{"compound": "rhombohedral Co3Pt2Al3 intermetallic", "space_group": "#166", "method": "EAM (force field)", "remark": "without LO-TO splitting", "top zone-centre optical mode [1/cm]": 313}
{"compound": "tetragonal uranium silicide (U3Si)", "space_group": "#140", "observed": "formation enthalpy -100 kJ/mol (fluorine bomb calorimetry)", "method": "PBEsol+SOC", "formation energy from the elements [eV per atom]": -0.25}
{"compound": "tetragonal Ti6RuCu intermetallic", "space_group": "#139", "method": "PET-MAD-S 1.6 (machine-learned potential)", "cell volume per atom [Å³/atom]": 15.8}
{"compound": "orthorhombic Sn5C3Si2", "space_group": "#44", "method": "DFT-PBEsol", "D(E) averaged from about 0.2 eV below to about 0.2 eV above E_F [states/eV per atom]": 0.293}